DFT results

When VSnSe<sub>4</sub> (space group C2/m) is calculated with rVV10, the formation energy is -0.43 eV per atom. When Sb8SeS5Te6 (space group Cm) is calculated with rev-vdW-DF2, the formation energy is -0.19 eV per atom. When MnPt<sub>5</sub> (space group C2/m) is calculated with PBEsol (remark: not the ground state), the formation energy is -0.17 eV per atom. When PbHg3Se4 (space group Pmn21) is calculated with r2SCAN, the formation energy is -0.27 eV per atom. We ran PBEsol on KNa<sub>7</sub>O<sub>4</sub> (space group Imm2) and found that its formation energy is -1.16 eV per atom. We ran PBEsol on AuAg<sub>5</sub> (space group P-62m) and found that its formation energy is -0.02 eV per atom. We ran r2SCAN on Zn<sub>2</sub>SnO<sub>4</sub> (zinc orthostannate) (space group Cmmm) and found that its formation energy is -1.71 eV per atom. When NiSn (space group P6/mmm) is calculated with r²SCAN+rVV10, the formation energy is -0.20 eV per atom. Experimentally, NiSn (phase not stated) has a formation enthalpy of -62.7 kJ/mol (298 K). We ran PET-MAD-S 1.6 (machine-learned potential) on ZrTiGe (space group P-62m) and found that its formation energy is -0.81 eV per atom. When Hf3Zr6N (space group Cmc21) is calculated with SevenNet-0 (machine-learned potential), the formation energy is -0.38 eV per atom. We ran PBEsol on Ca<sub>2</sub>ScAgTe<sub>4</sub> (space group P2/m) and found that its formation energy is -1.13 eV per atom. We ran HSE06 on Cs<sub>2</sub>KIrF<sub>6</sub> (space group Fm-3m) and found that its formation energy is -2.45 eV per atom. We ran HSE06 on Rb<sub>2</sub>Li<sub>2</sub>Zn<sub>2</sub>TeS<sub>3</sub> (space group C2) and found that its formation energy is -1.16 eV per atom. When TaMoO4 (space group I41md) is calculated with HSE06 (remark: doubtful: it includes the strain energy of another functional's geometry), the formation energy is -2.33 eV per atom. We ran WC on MgNi<sub>4</sub>Ag<sub>4</sub> (space group I4/mmm) (remark: doubtful: it includes the strain energy of another functional's geometry) and found that its formation energy is 0.12 eV per atom. We ran MACE-MPA-0 (machine-learned potential) on In<sub>2</sub>Si<sub>2</sub>O<sub>7</sub> (indium disilicate) (space group C2/m) and found that its formation energy is -2.41 eV per atom. We ran SevenNet-l3i5 (machine-learned potential) on Pb<sub>2</sub>ZnReO<sub>6</sub> (space group I4/m) and found that its formation energy is -1.31 eV per atom. We ran PET-OMat-S (machine-learned potential) on Cs<sub>3</sub>KHf<sub>4</sub>Te<sub>8</sub> (space group R3m) and found that its formation energy is -0.86 eV per atom. When a 2D slab of In<sub>3</sub>GaSe<sub>3</sub>S (space group Pmc2<sub>1</sub>) (1L) is calculated with r²SCAN+D4, the formation energy is -0.64 eV per atom. We ran MACE-MPA-0+D3(BJ) (machine-learned potential) on K<sub>2</sub>PtBr<sub>4</sub> (potassium tetrabromoplatinate(II)) (space group P4/mmm) and found that its formation energy is -1.35 eV per atom. Measurements on it find a formation enthalpy of -915.2 kJ/mol (298.15 K, National Bureau of Standards selected thermochemical value). We ran r²SCAN+D3(BJ) on PdZrMoSe6 (space group Cm) and found that its formation energy is -0.76 eV per atom. We ran PBEsol on Ru2CeP2 (space group #139) and found that its formation energy is -1.07 eV per atom. We ran vdW-DF3-opt2 on SrCaAu<sub>2</sub>Ga<sub>2</sub> (space group P-3m1) (remark: doubtful: it includes the strain energy of another functional's geometry) and found that its formation energy is -0.71 eV per atom. When TaRh<sub>8</sub> (space group I4/mmm) is calculated with r2SCAN, the formation energy is -0.26 eV per atom. When CsAuClF2 (space group C2/m) is calculated with r2SCAN, the formation energy is -1.71 eV per atom. We ran HSE06 on Ti<sub>4</sub>CuZn (space group P4/mmm) (remark: doubtful: it includes the strain energy of another functional's geometry) and found that its formation energy is -0.13 eV per atom. When Sr<sub>2</sub>Ca<sub>2</sub>MgCdP<sub>4</sub> (space group Cm) is calculated with OFR2, the formation energy is -1.10 eV per atom. When K<sub>3</sub>RbAuBr<sub>2</sub>Cl (space group Pm) is calculated with PBEsol, the formation energy is -1.42 eV per atom. We ran AM05 on Ba<sub>3</sub>La<sub>6</sub>CoCu<sub>2</sub> (space group P-31m) (remark: doubtful: it includes the strain energy of another functional's geometry) and found that its formation energy is 0.08 eV per atom. When Zr2Pt2GaBi (space group I-42d) is calculated with HSE06 (remark: doubtful: it includes the strain energy of another functional's geometry), the formation energy is -1.08 eV per atom. We ran PBEsol on ilmenite iron(II) titanate (space group R-3) and found that its formation energy is -2.25 eV per atom. Experiment gives FeTiO3 (R-3) a formation enthalpy of -288.5 kcal/mol (ilmenite). We ran r²SCAN+SOC on Y3PdZn2 (space group P4/mmm) and found that its formation energy is -0.58 eV per atom.